InBr [Cmcm]; AM05; E_form -0.60 eV atom⁻¹; vs lab value: formation enthalpy -176 kJ/mol (orthorhombic)
Ba4Ga4SnSe12 [P-42_1c]; r²SCAN0; calculated minimum direct energy gap 3.46 eV; vs lab value: band gap 2.16 eV (tetragonal)
defect chalcopyrite CdIn2Te4; revTPSS; mean atomic volume 35.6 A^3/atom; vs lab value: volume 34.10 Å³/atom (diffraction)
chalcopyrite CuGaS2 [I-42d]; r²SCAN; isotropic Poisson's ratio 0.302; elastic tensor component C11 118 GPa; elastic tensor component C12 69.5 GPa; elastic tensor component C13 70.9 GPa; elastic tensor component C33 121 GPa; elastic tensor component C44 54.5 GPa
Cs2Ag2TiS4 [P4_2/mcm], lattice parameters and atomic positions from r2SCAN+rVV10; G₀W₀@PBE; calculated minimum direct energy gap 3.33 eV
Ba6BiB3S12 [P2_1/c]; r²SCAN-L; E_form -1.61 eV atom⁻¹
Pr2Te4O11 [C2/c], at the r²SCAN equilibrium geometry; r²SCAN0 (remark: 4f levels left out); calculated minimum direct energy gap 5.86 eV
perovskite KNiF3 [Pm-3m]; optB86b-vdW; spin moment per Ni atom 1.52 Bohr magnetons; vs lab value: ordered moment 2.2 μB (perovskite, for Ni)
alpha-Ce3Al; r²SCAN+D4 (remark: in its own antiferromagnetic order); magnetic moment 0.00 μB per atom
AlB2-type VB2; revTPSS; isotropic modulus of rigidity 262 GPa; Young's modulus of a randomly oriented polycrystal 610 GPa; isotropic Poisson's ratio 0.163; elastic tensor component C11 718 GPa; elastic tensor component C12 122 GPa; elastic tensor component C13 136 GPa; vs lab value: Young's modulus 510 GPa
InBr3 [C2/m]; optB86b-vdW; mean atomic volume 31.2 A^3/atom; vs lab value: volume 30.33 Å³/atom (diffraction)
AlB2-type HfB2 [P6/mmm]; GGA-PBE; E_form -1.01 eV atom⁻¹; vs lab value: formation enthalpy -1.16 eV/atom (298 K)
Heusler Ru2HfSn [Fm-3m]; revPBE; E_form -0.57 eV atom⁻¹
K2Ce(PO4)2 [I4_1/amd], at the r²SCAN equilibrium geometry; HSE06 with spin-orbit coupling; calculated minimum direct energy gap 3.03 eV; vs lab value: K2Ce(PO4)2 (P21/c): band gap 2.46 eV (optical absorption)
CsCuZrS3 [Cmcm]; HSE06+D3; calculated minimum direct energy gap 1.48 eV; vs lab value: band gap 1.42 eV (diffuse reflectance)
alpha-GaTe; RPBE (remark: it relaxed far from the starting structure); unit-cell edge length a 21.957 Å; b 4.193 Å; lattice constant c 12.387 Å; interaxial angle β 117.62 degrees; vs lab value: a = 17.404, b = 4.077, c = 10.456 Å (on the paper's own axes)